{"formula": "cubic magnesium phosphide", "sg": "Pn-3m", "xc": "GGA-PBEsol", "remark": "doubtful", "mean electronic relative permittivity": 8.206, "long-wavelength refractive index (mean over directions)": 2.865}
{"formula": "cubic ordered Mg0.25Zn0.75Se", "sg": "P-43m", "xc": "GGA-PBE", "mean electronic relative permittivity": 6.552, "long-wavelength refractive index (mean over directions)": 2.560, "birefringence (extraordinary less ordinary index)": 0.000}
{"formula": "monoclinic NbTaScYO8", "sg": "P2", "xc": "GGA-PBEsol", "mean electronic relative permittivity": 5.068, "long-wavelength refractive index (mean over directions)": 2.251}
{"formula": "Ca3MgF8", "sg": "Pm-3m", "xc": "GGA-PBEsol", "mean electronic relative permittivity": 2.299, "long-wavelength refractive index (mean over directions)": 1.516, "birefringence (extraordinary less ordinary index)": 0.000}
{"formula": "tetragonal Ti2Li4SiGeO10", "sg": "P-4m2", "xc": "GGA-PBEsol", "mean electronic relative permittivity": 3.683}
{"formula": "Mg2SnGeO6", "sg": "R3", "xc": "GGA-PBE", "mean electronic relative permittivity": 3.966, "long-wavelength refractive index (mean over directions)": 1.991, "birefringence (extraordinary less ordinary index)": 0.033}
{"formula": "monoclinic TiSiN2O", "sg": "Cc", "xc": "GGA-PBEsol", "mean electronic relative permittivity": 4.826}
{"formula": "rhombohedral NbNa2SbO6", "sg": "R3", "xc": "GGA-PBE", "mean electronic relative permittivity": 3.814, "long-wavelength refractive index (mean over directions)": 1.953, "birefringence (extraordinary less ordinary index)": -0.394}
{"formula": "orthorhombic ZnCd2S3", "sg": "F222", "xc": "GGA-PBEsol", "remark": "doubtful", "mean electronic relative permittivity": 6.342, "long-wavelength refractive index (mean over directions)": 2.518}
{"formula": "scheelite-type LuVO4", "sg": "I41/a", "xc": "GGA-PBE", "mean electronic relative permittivity": 5.164, "long-wavelength refractive index (mean over directions)": 2.272, "birefringence (extraordinary less ordinary index)": -0.126}
{"formula": "rhombohedral InSbSTe2", "sg": "R3m", "xc": "PBE+D3(BJ)", "remark": "doubtful", "mean electronic relative permittivity": 27.65}
{"formula": "ZrTiSi2O8", "sg": "Pm", "xc": "GGA-PBEsol", "mean electronic relative permittivity": 2.667, "long-wavelength refractive index (mean over directions)": 1.633}
{"formula": "tetragonal zinc aluminum selenide", "sg": "I-4", "xc": "GGA-PBE", "mean electronic relative permittivity": 6.296, "long-wavelength refractive index (mean over directions)": 2.509, "birefringence (extraordinary less ordinary index)": 0.007}
{"formula": "ScGaAl2N4", "sg": "Pm", "xc": "r²SCAN+D3(BJ)", "mean electronic relative permittivity": 5.113, "long-wavelength refractive index (mean over directions)": 2.261}
{"formula": "wurtzite boron phosphide", "xc": "GGA-PBEsol", "remark": "doubtful", "mean electronic relative permittivity": 9.260, "long-wavelength refractive index (mean over directions)": 3.043, "lab value": "BP (F-43m): refractive index = 2.98 (single crystal, Brewster angle at 778 nm); BP (zinc-blende, F-43m): electronic permittivity = 8.2"}
{"formula": "orthorhombic PdK2Br3Cl", "sg": "Amm2", "xc": "GGA-PBEsol", "remark": "doubtful", "mean electronic relative permittivity": 3.127, "long-wavelength refractive index (mean over directions)": 1.768}
{"formula": "zircon-type BTaO4", "xc": "GGA-PBE", "mean electronic relative permittivity": 5.177, "long-wavelength refractive index (mean over directions)": 2.275, "birefringence (extraordinary less ordinary index)": 0.000}
{"formula": "rhombohedral Lu3YO6", "sg": "R3", "xc": "GGA-PBEsol", "mean electronic relative permittivity": 4.148, "long-wavelength refractive index (mean over directions)": 2.037, "birefringence (extraordinary less ordinary index)": -0.107}
{"formula": "rhombohedral GaLuO3", "sg": "R3c", "xc": "GGA-PBEsol", "mean electronic relative permittivity": 4.331}
{"formula": "orthorhombic Ga3Sc2Y2N7", "sg": "Imm2", "xc": "r2SCAN meta-GGA", "mean electronic relative permittivity": 8.742, "long-wavelength refractive index (mean over directions)": 2.957}
{"formula": "rhombohedral scandium aluminate", "sg": "R-3c", "xc": "GGA-PBE", "mean electronic relative permittivity": 4.590, "long-wavelength refractive index (mean over directions)": 2.142, "birefringence (extraordinary less ordinary index)": -0.089}
{"formula": "AlSiGeTaO8", "sg": "I-4m2", "xc": "DFT-LDA", "mean electronic relative permittivity": 4.302, "long-wavelength refractive index (mean over directions)": 2.074, "birefringence (extraordinary less ordinary index)": 0.136}
{"formula": "cubic CoVSi", "sg": "F-43m", "xc": "GGA-PBE", "remark": "doubtful", "mean electronic relative permittivity": 28.26}
{"formula": "monoclinic Al4PSbAs2", "sg": "Pm", "xc": "GGA-PBEsol", "remark": "doubtful", "mean electronic relative permittivity": 10.04, "long-wavelength refractive index (mean over directions)": 3.168}
{"formula": "wurtzite aluminum antimonide", "xc": "GGA-PBEsol", "remark": "doubtful", "mean electronic relative permittivity": 11.69, "lab value": "AlSb (F-43m): electronic permittivity = 10.24"}
{"formula": "tetragonal CdSrF4", "sg": "P4/mmm", "xc": "GGA-PBEsol", "mean electronic relative permittivity": 2.552, "long-wavelength refractive index (mean over directions)": 1.598, "birefringence (extraordinary less ordinary index)": -0.006}
{"formula": "orthorhombic Na3SbSe2S2", "sg": "Fmm2", "xc": "AM05", "mean electronic relative permittivity": 5.193, "long-wavelength refractive index (mean over directions)": 2.279}
{"formula": "KAlF4", "sg": "P4/mbm", "xc": "GGA-PBEsol", "mean electronic relative permittivity": 2.012, "long-wavelength refractive index (mean over directions)": 1.418, "birefringence (extraordinary less ordinary index)": -0.012}
{"formula": "In2Al2P3As", "sg": "Pmm2", "xc": "GGA-PBE", "remark": "doubtful", "mean electronic relative permittivity": 9.984, "long-wavelength refractive index (mean over directions)": 3.160}
{"formula": "tetragonal BiAgCs2I5Br", "sg": "I4mm", "xc": "GGA-PBEsol", "mean electronic relative permittivity": 7.090, "long-wavelength refractive index (mean over directions)": 2.663}
{"formula": "orthorhombic CdLi5NaBr8", "sg": "Immm", "xc": "GGA-PBEsol", "mean electronic relative permittivity": 3.598}
{"formula": "monoclinic LiNa3H8N4", "sg": "C2", "xc": "GGA-PBEsol", "mean electronic relative permittivity": 2.602, "long-wavelength refractive index (mean over directions)": 1.613}